- Zn2InAlO5 (space group P63/mmc): PBEsol harmonic mean of the directional hole effective masses 1.253 mₑ, Hill-averaged shear modulus GH 55.72 GPa, E_VRH 150.6 GPa, elastic stiffness constant C11 242.8 GPa, elastic stiffness constant C12 134.6 GPa
- Ge4Si (space group Imma, No. 74), -3% biaxial strain in the (010) plane, other dimensions held: mBJ computed minimum direct energy gap 0.668 eV; vs expt.: Si0.2Ge0.8 (hexagonal (lonsdaleite, 2H) random alloy, P63/mmc): band gap = 0.57 eV (nanostructure, 4 K, photoluminescence)
- L12 NbZn3 (space group Pm-3m): LAK DOS within ~0.2 eV of EF 0.344 states/eV per atom, mean Fermi velocity ⟨vF⟩ 5.515 10⁵ m/s
- W2Mo2Te5SSe2 (space group Cm, No. 8), +2.4% biaxial strain in the (100) plane: rVV10 me* 0.82 mₑ
- ScGaN2 (space group P3m1, No. 156), +4.5% biaxial strain in the (11-20) plane: PBEsol εzz (z normal to the (11-20) plane) -3.244 %
- ScTe (space group Fm-3m, No. 225): LDA+SOC cell volume per atom 23.7 Å³/atom; vs expt.: ScTe (P63/mmc): volume = 24.71 Å³/atom (293 K, diffraction)
- Yb (space group Fm-3m): LDA DOS within ~0.2 eV of EF 0.591 states/eV per atom, mean Fermi velocity ⟨vF⟩ 2.784 10⁵ m/s, ΔE vs. BCC 7.12 meV atom⁻¹
- Sb2Te3 (space group R-3m, No. 166), -1.5% biaxial strain in the (0001) plane: LDA (remark: without LO-TO splitting) highest Γ-point phonon frequency 177 cm^-1; vs expt.: unstrained Sb2Te3 (rhombohedral, R-3m): highest zone-centre phonon = 165 cm⁻¹ (Raman spectroscopy)
- Co3Pd (space group P-3m1): PBEsol net magnetization 1.33 μB per atom
- MoGa7 (space group Fm-3m, No. 225): PET-OMat-S (machine-learned potential) incompressibility 88 GPa
- RuCoNi2Si8 (space group P2/m, No. 10): SCAN computed band gap 0.00 eV
- trirutile Fe2TeO6, spins ferromagnetic: PBEsol cell volume per atom 9.8 Å³/atom; vs expt.: Fe2TeO6 (P42/mnm): volume = 10.71 Å³/atom (diffraction)
- ZnBeSeTe (space group P3m1, No. 156): PBE incompressibility 56 GPa
- InGa5Te5Se, sheet: RPBE (remark: doubtful) conduction band minimum below the vacuum level 3.83 eV
- matlockite (PbFCl) (space group P4/nmm): AM05 (remark: doubtful) harmonic mean of the directional hole effective masses 0.920 mₑ
- Hg2BiCl (space group R3m, No. 160): PW91 DOS within ~0.2 eV of EF 0.202 states/eV per atom
- YSc3In3N7 (space group R3m, No. 160): SCAN computed minimum direct energy gap 1.703 eV
- Cd4SeTe3 (space group Pmm2, No. 25), -4.5% biaxial strain in the (100) plane, other dimensions held: PET-OMat-S+D3(BJ) (machine-learned potential) strain energy 42.82 meV atom⁻¹, ⟨σ∥⟩ (tension positive) -5.062 GPa
- BiSb5Te9, nanosheet, -2% uniaxial strain in its plane, at right angles to a shortest lattice vector: revPBE conduction band minimum below the vacuum level 4.19 eV
- forsterite (Mg2SiO4) (space group Pnma), at 1.5 GPa: HSE06@PBE computed band gap 6.72 eV; vs expt.: Mg2SiO4 (forsterite, olivine, Pnma) at ambient pressure: band gap = 8.8 eV (approximate)
- PbSnO2 (space group Cmc21, No. 36): r²SCAN+rVV10 me* 0.29 mₑ
- 8H-SiC: HSE06@PBE computed band gap 2.71 eV; vs expt.: band gap = 2.86 eV (8H, indirect, exciton gap)
- AlTaO4 (space group Cmc21, No. 36), +4.5% shear strain between [001] and [010]: PBEsol computed band gap 3.30 eV
- CdS (space group Fm-3m, No. 225), on the lattice of MnS: PBEsol mean nearest-neighbour distance 2.481 Å, mean bond length between the Cd site and its 6 nearest neighbours 2.481 Å
- cubic PbZrO3 (space group Pm-3m), at 8 GPa: SCAN cell volume per atom 13.7 Å³/atom; vs expt.: PbZrO3 (Pbam) at ambient pressure: volume = 14.27 Å³/atom (100 K, diffraction)
- WMoSTe3 (space group P3m1, No. 156), -2.4% biaxial strain in the (0001) plane: HSE06 computed band gap 0.85 eV
- α-Sn (space group Fd-3m): optB88-vdW cell volume per atom 36.5 Å³/atom; vs expt.: volume = 34.19 Å³/atom (diffraction)
- NaMnO2 (space group P-1, No. 2), -0.5% uniaxial strain along [001]: vdW-DF computed band gap 1.67 eV
- BaSnN2C2S2Cl2 (space group Pm, No. 6): SevenNet-l3i5 (machine-learned potential) cell volume per atom 23.7 Å³/atom
- ZrTi2NbSi8 (space group Pmm2, No. 25): MACE-MPA-0 (machine-learned potential) cell volume per atom 15.1 Å³/atom
- L12 FeCu3: r2SCAN (remark: not the ground state) computed band gap 0.00 eV
- CoNiGeSi (space group Pm, No. 6): PBEsol smallest first-neighbour distance of silicon 2.237 Å, maximum first-shell Si–neighbour separation r_max 2.762 Å